crystal & space group & method & remark & result & experiment \\
\hline
defect chalcopyrite HgGa$_2$Se$_4$ & - & r2SCAN & - & lattice thermal conductivity along a at 300 K by the Boltzmann equation in r2SCAN 2.06 W/(m K); lattice thermal conductivity along b at 300 K by the Boltzmann equation in r2SCAN 2.06 W/(m K); lattice thermal conductivity along c at 300 K by the Boltzmann equation in r2SCAN 2.09 W/(m K); free path beyond which half of the heat is carried at 300 K by the Boltzmann equation in r2SCAN 95.4 nm; mean lattice thermal conductivity with one isotope of each element at 300 K by the Boltzmann equation in r2SCAN 2.09 W/(m K); share of the heat-carrying phonons' scattering that is by four-phonon collisions at 300 K by the Boltzmann equation in r2SCAN 15.8 % & - \\
LaSbO$_4$ & Pbcn & r2SCAN & - & lattice thermal conductivity along a at 300 K by the Boltzmann equation in r2SCAN 2.98 W/(m K); lattice thermal conductivity along b at 300 K by the Boltzmann equation in r2SCAN 2.79 W/(m K); lattice thermal conductivity along c at 300 K by the Boltzmann equation in r2SCAN 2.34 W/(m K); free path beyond which half of the heat is carried at 300 K by the Boltzmann equation in r2SCAN 19.5 nm; mean lattice thermal conductivity with one isotope of each element at 300 K by the Boltzmann equation in r2SCAN 2.81 W/(m K); share of the heat-carrying phonons' scattering that is by four-phonon collisions at 300 K by the Boltzmann equation in r2SCAN 7.0 % & - \\
cubic AlAs & - & r2SCAN+rVV10 & - & lattice thermal conductivity along a at 300 K by the Boltzmann equation in r2SCAN 100.20 W/(m K); lattice thermal conductivity along b at 300 K by the Boltzmann equation in r2SCAN 100.20 W/(m K); lattice thermal conductivity along c at 300 K by the Boltzmann equation in r2SCAN 100.20 W/(m K); free path beyond which half of the heat is carried at 300 K by the Boltzmann equation in r2SCAN 385.4 nm; mean lattice thermal conductivity with one isotope of each element at 300 K by the Boltzmann equation in r2SCAN 100.20 W/(m K); share of the heat-carrying phonons' scattering that is by four-phonon collisions at 300 K by the Boltzmann equation in r2SCAN 17.7 % & thermal conductivity = 91 W/(m K) (300 K, handbook value), thermal conductivity = 0.8 W/(cm K) (zincblende) \\
Ga$_4$GeSb$_2$Te & I$\bar{4}$2m & r2SCAN+rVV10 & - & lattice thermal conductivity along a at 300 K by the Boltzmann equation in r2SCAN 14.02 W/(m K); lattice thermal conductivity along b at 300 K by the Boltzmann equation in r2SCAN 14.02 W/(m K); lattice thermal conductivity along c at 300 K by the Boltzmann equation in r2SCAN 12.33 W/(m K); free path beyond which half of the heat is carried at 300 K by the Boltzmann equation in r2SCAN 125.4 nm; mean lattice thermal conductivity with one isotope of each element at 300 K by the Boltzmann equation in r2SCAN 13.75 W/(m K); share of the heat-carrying phonons' scattering that is by four-phonon collisions at 300 K by the Boltzmann equation in r2SCAN 11.4 % & - \\
CdInPSe & R3m & r2SCAN & - & lattice thermal conductivity along a at 300 K by the Boltzmann equation in r2SCAN 10.99 W/(m K); lattice thermal conductivity along b at 300 K by the Boltzmann equation in r2SCAN 10.99 W/(m K); lattice thermal conductivity along c at 300 K by the Boltzmann equation in r2SCAN 9.68 W/(m K); free path beyond which half of the heat is carried at 300 K by the Boltzmann equation in r2SCAN 160.1 nm; mean lattice thermal conductivity with one isotope of each element at 300 K by the Boltzmann equation in r2SCAN 10.73 W/(m K); share of the heat-carrying phonons' scattering that is by four-phonon collisions at 300 K by the Boltzmann equation in r2SCAN 20.0 % & - \\
YbBr$_2$ & Pnnm & r2SCAN & - & lattice thermal conductivity along a at 300 K by the Boltzmann equation in r2SCAN 0.83 W/(m K); lattice thermal conductivity along b at 300 K by the Boltzmann equation in r2SCAN 1.05 W/(m K); lattice thermal conductivity along c at 300 K by the Boltzmann equation in r2SCAN 1.15 W/(m K); free path beyond which half of the heat is carried at 300 K by the Boltzmann equation in r2SCAN 11.8 nm; mean lattice thermal conductivity with one isotope of each element at 300 K by the Boltzmann equation in r2SCAN 1.01 W/(m K); share of the heat-carrying phonons' scattering that is by four-phonon collisions at 300 K by the Boltzmann equation in r2SCAN 18.9 % & - \\
Mg$_4$ZnSe$_5$ & R3m & r2SCAN+rVV10 & - & lattice thermal conductivity along a at 300 K by the Boltzmann equation in r2SCAN 15.03 W/(m K); lattice thermal conductivity along b at 300 K by the Boltzmann equation in r2SCAN 15.03 W/(m K); lattice thermal conductivity along c at 300 K by the Boltzmann equation in r2SCAN 10.80 W/(m K); free path beyond which half of the heat is carried at 300 K by the Boltzmann equation in r2SCAN 69.7 nm; mean lattice thermal conductivity with one isotope of each element at 300 K by the Boltzmann equation in r2SCAN 14.57 W/(m K); share of the heat-carrying phonons' scattering that is by four-phonon collisions at 300 K by the Boltzmann equation in r2SCAN 16.0 % & - \\
SnS2 & Fd-3m & r2SCAN & - & lattice thermal conductivity along a at 300 K by the Boltzmann equation in r2SCAN 6.50 W/(m K); lattice thermal conductivity along b at 300 K by the Boltzmann equation in r2SCAN 6.50 W/(m K); lattice thermal conductivity along c at 300 K by the Boltzmann equation in r2SCAN 6.50 W/(m K); free path beyond which half of the heat is carried at 300 K by the Boltzmann equation in r2SCAN 107.3 nm; mean lattice thermal conductivity with one isotope of each element at 300 K by the Boltzmann equation in r2SCAN 6.64 W/(m K); share of the heat-carrying phonons' scattering that is by four-phonon collisions at 300 K by the Boltzmann equation in r2SCAN 4.0 % & SnS2 (P-3m1): thermal conductivity = 3.45 W/(m K) (nanostructure, 16 nm, in the basal plane, 295 K, microfabricated thermoelectric measurement platform) \\
CdZnSi$_2$P$_4$ & I$\bar{4}$ & r2SCAN & - & lattice thermal conductivity along a at 300 K by the Boltzmann equation in r2SCAN 15.60 W/(m K); lattice thermal conductivity along b at 300 K by the Boltzmann equation in r2SCAN 15.60 W/(m K); lattice thermal conductivity along c at 300 K by the Boltzmann equation in r2SCAN 14.79 W/(m K); free path beyond which half of the heat is carried at 300 K by the Boltzmann equation in r2SCAN 457.1 nm; mean lattice thermal conductivity with one isotope of each element at 300 K by the Boltzmann equation in r2SCAN 15.85 W/(m K); share of the heat-carrying phonons' scattering that is by four-phonon collisions at 300 K by the Boltzmann equation in r2SCAN 7.4 % & - \\
Cu$_2$HgSiTe$_2$Se$_2$ & C2 & r2SCAN+rVV10 & - & lattice thermal conductivity along a at 300 K by the Boltzmann equation in r2SCAN 1.43 W/(m K); lattice thermal conductivity along b at 300 K by the Boltzmann equation in r2SCAN 1.71 W/(m K); lattice thermal conductivity along c at 300 K by the Boltzmann equation in r2SCAN 1.71 W/(m K); free path beyond which half of the heat is carried at 300 K by the Boltzmann equation in r2SCAN 58.0 nm; mean lattice thermal conductivity with one isotope of each element at 300 K by the Boltzmann equation in r2SCAN 1.56 W/(m K); share of the heat-carrying phonons' scattering that is by four-phonon collisions at 300 K by the Boltzmann equation in r2SCAN 23.0 % & - \\
Mg2ScCr3S8 & R-3m & r2SCAN+rVV10 & without scattering by spins & lattice thermal conductivity along a at 300 K by the Boltzmann equation in r2SCAN 15.20 W/(m K); lattice thermal conductivity along b at 300 K by the Boltzmann equation in r2SCAN 15.20 W/(m K); lattice thermal conductivity along c at 300 K by the Boltzmann equation in r2SCAN 15.74 W/(m K); mean lattice thermal conductivity with one isotope of each element at 300 K by the Boltzmann equation in r2SCAN 15.55 W/(m K); lattice thermal conductivity in its best direction at 300 K by the Boltzmann equation in r2SCAN 15.74 W/(m K) & - \\
MgBeSn$_2$Sb$_4$ & I$\bar{4}$ & r2SCAN+rVV10 & - & lattice thermal conductivity along a at 300 K by the Boltzmann equation in r2SCAN 11.30 W/(m K); lattice thermal conductivity along b at 300 K by the Boltzmann equation in r2SCAN 11.30 W/(m K); lattice thermal conductivity along c at 300 K by the Boltzmann equation in r2SCAN 10.06 W/(m K); free path beyond which half of the heat is carried at 300 K by the Boltzmann equation in r2SCAN 321.1 nm; mean lattice thermal conductivity with one isotope of each element at 300 K by the Boltzmann equation in r2SCAN 11.08 W/(m K); share of the heat-carrying phonons' scattering that is by four-phonon collisions at 300 K by the Boltzmann equation in r2SCAN 11.6 % & - \\
Cu$_2$In$_2$TeS$_3$ & C2 & r2SCAN & - & lattice thermal conductivity along a at 300 K by the Boltzmann equation in r2SCAN 6.36 W/(m K); lattice thermal conductivity along b at 300 K by the Boltzmann equation in r2SCAN 5.93 W/(m K); lattice thermal conductivity along c at 300 K by the Boltzmann equation in r2SCAN 6.59 W/(m K); free path beyond which half of the heat is carried at 300 K by the Boltzmann equation in r2SCAN 138.4 nm; mean lattice thermal conductivity with one isotope of each element at 300 K by the Boltzmann equation in r2SCAN 6.30 W/(m K); share of the heat-carrying phonons' scattering that is by four-phonon collisions at 300 K by the Boltzmann equation in r2SCAN 17.0 % & - \\
Ca$_2$HoTaO$_6$ & P2$_1$/c & r2SCAN & - & lattice thermal conductivity along a at 300 K by the Boltzmann equation in r2SCAN 3.02 W/(m K); lattice thermal conductivity along b at 300 K by the Boltzmann equation in r2SCAN 2.99 W/(m K); lattice thermal conductivity along c at 300 K by the Boltzmann equation in r2SCAN 3.15 W/(m K); free path beyond which half of the heat is carried at 300 K by the Boltzmann equation in r2SCAN 26.6 nm; mean lattice thermal conductivity with one isotope of each element at 300 K by the Boltzmann equation in r2SCAN 3.13 W/(m K); share of the heat-carrying phonons' scattering that is by four-phonon collisions at 300 K by the Boltzmann equation in r2SCAN 14.0 % & - \\
chalcopyrite CuAlSe$_2$ & - & r2SCAN & - & lattice thermal conductivity along a at 300 K by the Boltzmann equation in r2SCAN 5.56 W/(m K); lattice thermal conductivity along b at 300 K by the Boltzmann equation in r2SCAN 5.56 W/(m K); lattice thermal conductivity along c at 300 K by the Boltzmann equation in r2SCAN 6.04 W/(m K); free path beyond which half of the heat is carried at 300 K by the Boltzmann equation in r2SCAN 144.3 nm; mean lattice thermal conductivity with one isotope of each element at 300 K by the Boltzmann equation in r2SCAN 5.77 W/(m K); share of the heat-carrying phonons' scattering that is by four-phonon collisions at 300 K by the Boltzmann equation in r2SCAN 14.6 % & - \\
Zn$_4$Sn$_2$O$_7$(O$_3$) & Imm2 & r2SCAN & - & lattice thermal conductivity along a at 300 K by the Boltzmann equation in r2SCAN 1.99 W/(m K); lattice thermal conductivity along b at 300 K by the Boltzmann equation in r2SCAN 2.27 W/(m K); lattice thermal conductivity along c at 300 K by the Boltzmann equation in r2SCAN 2.69 W/(m K); free path beyond which half of the heat is carried at 300 K by the Boltzmann equation in r2SCAN 22.3 nm; mean lattice thermal conductivity with one isotope of each element at 300 K by the Boltzmann equation in r2SCAN 2.33 W/(m K); share of the heat-carrying phonons' scattering that is by four-phonon collisions at 300 K by the Boltzmann equation in r2SCAN 20.4 % & - \\
NaTa$_3$O$_8$ & P2$_1$/c & r2SCAN & - & lattice thermal conductivity along a at 300 K by the Boltzmann equation in r2SCAN 3.19 W/(m K); lattice thermal conductivity along b at 300 K by the Boltzmann equation in r2SCAN 4.96 W/(m K); lattice thermal conductivity along c at 300 K by the Boltzmann equation in r2SCAN 2.83 W/(m K); free path beyond which half of the heat is carried at 300 K by the Boltzmann equation in r2SCAN 38.1 nm; mean lattice thermal conductivity with one isotope of each element at 300 K by the Boltzmann equation in r2SCAN 3.60 W/(m K); share of the heat-carrying phonons' scattering that is by four-phonon collisions at 300 K by the Boltzmann equation in r2SCAN 4.3 % & - \\
Ce$_3$VO$_6$ & R$\bar{3}$ & r2SCAN & without scattering by electrons or spins & lattice thermal conductivity along a at 300 K by the Boltzmann equation in r2SCAN 5.67 W/(m K); lattice thermal conductivity along b at 300 K by the Boltzmann equation in r2SCAN 5.67 W/(m K); lattice thermal conductivity along c at 300 K by the Boltzmann equation in r2SCAN 4.23 W/(m K); mean lattice thermal conductivity with one isotope of each element at 300 K by the Boltzmann equation in r2SCAN 5.20 W/(m K); lattice thermal conductivity in its best direction at 300 K by the Boltzmann equation in r2SCAN 5.67 W/(m K) & - \\
MgS & F$\bar{4}$3m & r2SCAN & - & lattice thermal conductivity along a at 300 K by the Boltzmann equation in r2SCAN 43.36 W/(m K); lattice thermal conductivity along b at 300 K by the Boltzmann equation in r2SCAN 43.36 W/(m K); lattice thermal conductivity along c at 300 K by the Boltzmann equation in r2SCAN 43.36 W/(m K); free path beyond which half of the heat is carried at 300 K by the Boltzmann equation in r2SCAN 65.9 nm; mean lattice thermal conductivity with one isotope of each element at 300 K by the Boltzmann equation in r2SCAN 46.04 W/(m K); share of the heat-carrying phonons' scattering that is by four-phonon collisions at 300 K by the Boltzmann equation in r2SCAN 11.6 % & - \\
Sm$_6$Ge$_3$Se$_{14}$ & P3 & r2SCAN+rVV10 & - & lattice thermal conductivity along a at 300 K by the Boltzmann equation in r2SCAN 1.14 W/(m K); lattice thermal conductivity along b at 300 K by the Boltzmann equation in r2SCAN 1.14 W/(m K); lattice thermal conductivity along c at 300 K by the Boltzmann equation in r2SCAN 1.27 W/(m K); free path beyond which half of the heat is carried at 300 K by the Boltzmann equation in r2SCAN 36.2 nm; mean lattice thermal conductivity with one isotope of each element at 300 K by the Boltzmann equation in r2SCAN 1.20 W/(m K); share of the heat-carrying phonons' scattering that is by four-phonon collisions at 300 K by the Boltzmann equation in r2SCAN 6.5 % & - \\
MgGa$_2$GeN$_4$ & I$\bar{4}$2m & r2SCAN+rVV10 & - & lattice thermal conductivity along a at 300 K by the Boltzmann equation in r2SCAN 91.58 W/(m K); lattice thermal conductivity along b at 300 K by the Boltzmann equation in r2SCAN 91.58 W/(m K); lattice thermal conductivity along c at 300 K by the Boltzmann equation in r2SCAN 92.67 W/(m K); free path beyond which half of the heat is carried at 300 K by the Boltzmann equation in r2SCAN 308.3 nm; mean lattice thermal conductivity with one isotope of each element at 300 K by the Boltzmann equation in r2SCAN 100.41 W/(m K); share of the heat-carrying phonons' scattering that is by four-phonon collisions at 300 K by the Boltzmann equation in r2SCAN 2.4 % & - \\
LaRhO3 & Pnma & r2SCAN & - & lattice thermal conductivity along a at 300 K by the Boltzmann equation in r2SCAN 6.15 W/(m K); lattice thermal conductivity along b at 300 K by the Boltzmann equation in r2SCAN 5.89 W/(m K); lattice thermal conductivity along c at 300 K by the Boltzmann equation in r2SCAN 6.39 W/(m K); free path beyond which half of the heat is carried at 300 K by the Boltzmann equation in r2SCAN 30.8 nm; mean lattice thermal conductivity with one isotope of each element at 300 K by the Boltzmann equation in r2SCAN 6.16 W/(m K); share of the heat-carrying phonons' scattering that is by four-phonon collisions at 300 K by the Boltzmann equation in r2SCAN 6.7 % & thermal conductivity = 1.5 W/(m K) (GdFeO3 type, polycrystal, 300 K) \\
K$_2$Ca$_4$Si$_8$O$_{21}$ & P$\bar{1}$ & r2SCAN & - & lattice thermal conductivity along a at 300 K by the Boltzmann equation in r2SCAN 1.51 W/(m K); lattice thermal conductivity along b at 300 K by the Boltzmann equation in r2SCAN 1.83 W/(m K); lattice thermal conductivity along c at 300 K by the Boltzmann equation in r2SCAN 1.52 W/(m K); free path beyond which half of the heat is carried at 300 K by the Boltzmann equation in r2SCAN 2.2 nm; mean lattice thermal conductivity with one isotope of each element at 300 K by the Boltzmann equation in r2SCAN 1.62 W/(m K); share of the heat-carrying phonons' scattering that is by four-phonon collisions at 300 K by the Boltzmann equation in r2SCAN 22.0 % & - \\
RuSn & P2$_1$3 & r2SCAN & - & lattice thermal conductivity along a at 300 K by the Boltzmann equation in r2SCAN 5.04 W/(m K); lattice thermal conductivity along b at 300 K by the Boltzmann equation in r2SCAN 5.04 W/(m K); lattice thermal conductivity along c at 300 K by the Boltzmann equation in r2SCAN 5.04 W/(m K); free path beyond which half of the heat is carried at 300 K by the Boltzmann equation in r2SCAN 20.6 nm; mean lattice thermal conductivity with one isotope of each element at 300 K by the Boltzmann equation in r2SCAN 5.19 W/(m K); share of the heat-carrying phonons' scattering that is by four-phonon collisions at 300 K by the Boltzmann equation in r2SCAN 5.0 % & - \\